{"formula": "hexagonal Hf3Si3N8", "sg": "P-6", "xc": "DFT-r2SCAN", "computed band gap [eV]": 2.72}
{"formula": "cubic B4SbP3", "sg": "P-43m", "case": "(110) in-plane biaxial strain of +2%", "xc": "PBE+D3(BJ)", "m_h* (harmonic average over directions) [m₀]": 0.295}
{"formula": "Cr3Se4", "case": "sheet, +2% uniaxial strain along a shortest lattice vector", "xc": "DFT-HSE06", "magnetic moment per atom [μ_B/atom]": 1.43}
{"formula": "rhombohedral K2ClBr", "sg": "R-3m", "case": "(0001) biaxial strain, ε_∥ = +2.25%, ε_⊥ = 0", "xc": "PET-OMat-S (machine-learned potential)", "lowest zone-centre optic mode frequency (negative when imaginary) [1/cm]": 70.81}
{"formula": "HfZrTi2O8", "sg": "P-4m2", "xc": "SevenNet-0 (machine-learned potential)", "volume [A^3/atom]": 10.8}
{"formula": "orthorhombic MoWO6", "sg": "Cmm2", "case": "uniaxial [100] strain of +2%, laterally clamped", "xc": "DFT-PBE", "remark": "doubtful", "m_h* (harmonic average over directions) [m₀]": 1.886}
{"formula": "trigonal NbSbCl", "sg": "P3m1", "xc": "TPSS", "electronic density of states near the Fermi level (within about 0.2 eV) [states/eV per atom]": 0.521, "Fermi-surface average of v_F [10⁵ m/s]": 4.305}
{"formula": "trigonal ZnCdTe2", "sg": "P3m1", "case": "uniaxial strain ∥ [11-20]: +0.75%", "xc": "PET-MAD-S 1.6 (machine-learned potential)", "remark": "without LO-TO splitting", "highest phonon wavenumber at q = 0 (without LO–TO splitting) [1/cm]": 174}
{"formula": "h-BN", "sg": "P63/mmc", "case": "-3% biaxial strain in the (0001) plane, other dimensions held", "xc": "GFN1-xTB (tight binding)", "energy difference ΔE with respect to the unstrained lattice [meV/atom]": 61.32, "mean in-plane stress (negative in compression) [GPa]": -38.49}
{"formula": "Pb3ZrTi2O9", "sg": "P4mm", "xc": "DFT-r2SCAN", "computed band gap [eV]": 2.02}
{"formula": "trigonal InGa2P3", "sg": "P3m1", "case": "(0001) in-plane biaxial strain of -1.5%", "xc": "optB88-vdW", "m_h* (harmonic average over directions) [m₀]": 0.208}
{"formula": "monoclinic V2TiHfN4", "sg": "P2/m", "case": "(001) in-plane biaxial strain of +1%", "xc": "DFT-PBEsol", "volume [A^3/atom]": 9.5}
{"formula": "wurtzite ZnTe", "sg": "P63mc", "xc": "SevenNet-l3i5 (machine-learned potential)", "Voigt–Reuss–Hill shear modulus [GPa]": 18.46, "Hill-averaged Young's modulus [GPa]": 48.58, "elastic constant C11 [GPa]": 69.31, "elastic constant C12 [GPa]": 35.70, "elastic constant C13 [GPa]": 25.06, "elastic constant C33 [GPa]": 86.21, "observed": "ZnTe (F-43m): shear modulus = 23.5 GPa, Young's modulus = 61.3 GPa (bulk sample, nanoindentation)"}
{"formula": "orthorhombic CeBaNCl3", "sg": "Ima2", "case": "(001) in-plane biaxial strain of +3.6%", "xc": "DFT-PBE", "cell parameter a [Å]": 6.447, "cell parameter along the b axis [Å]": 7.083, "c-axis length [Å]": 14.84, "D_calc [g/cm3]": 3.899, "average nearest-neighbor distance [Å]": 2.700, "shortest N–neighbor distance in the first coordination shell [Å]": 2.099}
{"formula": "monoclinic MnFe4O8", "sg": "C2/m", "xc": "PBE+U", "cell parameter a [Å]": 10.28, "cell parameter along the b axis [Å]": 6.005, "c-axis length [Å]": 6.331, "cell angle beta (conventional cell) [degrees]": 125.9}
{"formula": "monoclinic CrCo4SiO8", "sg": "C2", "xc": "DFT-r2SCAN", "magnetic moment per atom [μ_B/atom]": 0.14}
{"formula": "SbPO5", "sg": "Cc", "xc": "DFT-PBE", "remark": "without LO-TO splitting", "highest phonon wavenumber at q = 0 (without LO–TO splitting) [1/cm]": 1288}
{"formula": "rhombohedral ZnPbSiS4", "sg": "R3m", "case": "external pressure of 6 GPa", "xc": "PBE+D3(BJ)", "volume [A^3/atom]": 19.4}
{"formula": "monoclinic VTiSi4", "sg": "P21/m", "xc": "DFT-r2SCAN", "formation energy [eV atom⁻¹]": -0.39}
{"formula": "GaTeCl", "case": "sheet", "xc": "DFT-PBE", "electron affinity [eV]": 4.35}
{"formula": "tetragonal Y3Si6N11", "sg": "P4bm", "case": "(001) in-plane biaxial strain of +1.5%", "xc": "DFT-PBEsol", "m_h* (harmonic average over directions) [m₀]": 1.710, "energy difference ΔE with respect to the unstrained lattice [meV/atom]": 5.817, "mean in-plane stress (negative in compression) [GPa]": 5.309}
{"formula": "L10 PtFe", "sg": "P4/mmm", "xc": "AM05", "remark": "doubtful: it includes the strain energy of another functional's geometry", "formation energy [eV atom⁻¹]": -0.21, "observed": "formation enthalpy = -45.9 kJ/mol, or -0.238 eV per atom (give or take 0.02)"}
{"formula": "tetragonal RuSrO3", "sg": "I4/mcm", "case": "(001) biaxial strain, ε_∥ = +2.25%, ε_⊥ = 0", "xc": "PW91", "electronic density of states near the Fermi level (within about 0.2 eV) [states/eV per atom]": 0.516, "spin polarization near the Fermi level [%]": -26.52, "maximum atom-resolved spin moment [μ_B]": 1.122, "observed": "unstrained RuSrO3 (Pnma): ordered moment = 1.4 μB (for Ru, neutron powder diffraction)"}
{"formula": "Li2MnC2O6", "sg": "P21/c", "xc": "PBE+U", "maximum atom-resolved spin moment [μ_B]": 4.640}